DFT results

PBEsol run on B1 ScP (remark: without LO-TO splitting) finished: maximum zone-center phonon frequency (no LO-TO splitting) = 322 1/cm
LDA run on LaPbTe2 in P4/mmm, tetragonal finished: D(E) averaged from about 0.4 eV below to about 0.4 eV above EF = 0.541 states/eV per atom, alloy formation enthalpy from the Fm-3m parent compounds LaTe and PbTe = 50.18 meV atom⁻¹
PW91 run on α-Sn, +2.25% equibiaxial strain in (110), other strain components zero finished: D(E) averaged from about 0.2 eV below to about 0.2 eV above EF = 0.110 states/eV per atom, E_strain = 9.463 meV atom⁻¹, mean in-plane stress σ∥ (positive = tensile) = 1.758 GPa
PBE0@PBE run on Mg3ZnO4 in Pm-3m, cubic, (001) biaxial strain, ε = -3% finished: calculated electronic band gap = 5.0 eV
PW91 run on rock salt PbTe in Fm-3m, cubic finished: calculated electronic band gap = 0.7 eV; vs experiment: band gap 0.3 eV (rock-salt)
vdW-DF-C09 run on Sr2ZnN2 in I4/mmm, tetragonal, (001) biaxial strain, ε = +1.5% finished: V/N = 19 Å³ per atom; vs experiment: unstrained Sr2ZnN2 (I4/mmm): volume 19.24 Å³/atom (diffraction)
GFN1-xTB (tight binding) run on rock-salt PbSe in Fm-3m, -2.4% biaxial strain in the (001) plane, other dimensions held finished: lowest zone-centre optic mode frequency (negative when imaginary) = -57.56 1/cm
PBEsol run on zinc blende GaSb in F-43m, cubic, (001) biaxial strain, ε = -2% finished: lowest zone-centre optic mode frequency (negative when imaginary) = 225.9 1/cm